DFT results

As substituting for S (site 3 of 4) in PbCd7S8 (space group Amm2) (6.25% As) was studied in HSE06, where its computed largest Eg near the Fermi energy equals 0.520 eV and its computed gap between the highest occupied and lowest unoccupied levels equals 0.000 eV.

Within HSE06+D3(BJ), SnS2 (space group R-3m, #166) is found to have a computed largest Eg near the Fermi energy of 2.158 eV and a computed gap between the highest occupied and lowest unoccupied levels of 2.158 eV. Experimentally, SnS2 (2H polytype, hexagonal layered, P-3m1) has a band gap of 2.48 eV (single crystal, 0 K, FTIR optical absorption).

Within HSE12s, zircon-type ZrSiO4 is found to have a computed largest Eg near the Fermi energy of 6.922 eV and a computed gap between the highest occupied and lowest unoccupied levels of 6.922 eV. As measured, it has a band gap of 6.5 eV (body-centred tetragonal, approximate experimental value).

O substituting for F (O_{F}) in scheelite-type LiScF4 (1 in 16) was studied in HSE06 (remark: doubtful), where its computed largest Eg near the Fermi energy equals 4.129 eV.